Within LDA, K₃InCl₆ (Fm3̄m, No. 225) (at p = 3 GPa) is found to have an average volume per atom of 26.8 Å³ per atom. In experiments on K3InCl6 (P21/c) at ambient pressure, the volume is 27.65 Å³/atom (295 K, diffraction).

CaCu5-type YCu₅ (biaxial ε∥ = -1%, (0001) plane) was studied in PBEsol, where its elastic strain energy equals 2.108 meV/atom and its average in-plane stress (σxx + σyy)/2 (tensile > 0) equals -2.021 GPa.

ordered InP₀.₂₅Sb₀.₇₅ (P3m1, No. 156) (biaxial ε∥ = +0.8%, (0001) plane) was studied in r2SCAN, where its electronic DOS in a window of about ±0.2 eV centered on the Fermi energy equals 0.036 states/eV per atom.

Within MACE-MPA-0+D3(BJ) (machine-learned potential), ordered In₀.₅Ga₀.₅P₀.₅As₀.₅ (Pmm2, No. 25) (biaxial ε∥ = +0.75%, (001) plane) (remark: without LO-TO splitting) is found to have an ω_max(Γ) of 317 cm-1.

Within PBEsol, TiSiC₂ (R3m, No. 160) (under uniaxial strain of +3.6% in the [0001] direction) is found to have an a-axis length of 3.147 Å, a lattice constant c of 16.56 Å, a D_calc of 3.506 g/cm³, a mean nearest-neighbour (NN) spacing of 1.944 Å, a minimum first-shell distance around Ti of 2.002 Å and a largest Ti–ligand distance in the first coordination shell of 2.132 Å.

Within r2SCAN+rVV10, BaSrTi2O6 (P4mm) is found to have an average volume per atom of 12.3 Å³ per atom.

NiAs-type magnesium selenide was studied in HSE06@PBE, where its theoretical minimum vertical band gap equals 3.388 eV. Measurements on MgSe (zinc blende, F-43m) find a band gap of 4.05 eV (300 K).

YGaAl₂N₄ (C2/m, No. 12) was studied in PBEsol, where its static εr equals 65.4.

PbSnCl₆ (Pmma, No. 51) was studied in LDA, where its average volume per atom equals 26.0 Å³ per atom.

Pb₅C₃Ge₂ (Imm2, No. 44) was studied in PBE, where its D_calc equals 8.360 g/cm³, its mean nearest-neighbour (NN) spacing equals 2.412 Å, its a-axis length equals 3.997 Å, its lattice constant b equals 20.98 Å, its lattice constant c equals 5.767 Å and its d_avg (Pb site to first-shell neighbours) equals 2.373 Å.

A freestanding sheet of WSSe (in-plane strain: +1.5%, biaxial) was studied in PBEsol (remark: doubtful), where its electron affinity χ equals 3.55 eV.

Within GFN1-xTB (tight binding), AgCl (Pm-3m) is found to have an average volume per atom of 19.0 Å³ per atom. When AgCl (Fm-3m) is measured, the volume is 21.33 Å³/atom (diffraction).

ordered PdNiGe₀.₅Si₁.₅ (Pm, No. 6) (biaxial ε∥ = -0.75%, (010) plane) was studied in LDA, where its average volume per atom equals 13.2 Å³ per atom.

Within MACE-MPA-0 (machine-learned potential), Ba₃ZnP₂Te (P4/mmm, No. 123) is found to have a B0 of 34 GPa.

Within PBE, spinel ZnIn2O4 (Fd-3m) is found to have an average volume per atom of 13.3 Å³ per atom.

Within LDA, MoSeS (P-6m2) (+1.5% biaxial strain in the (0001) plane, other dimensions held) is found to have an electron effective mass of 0.74 m₀.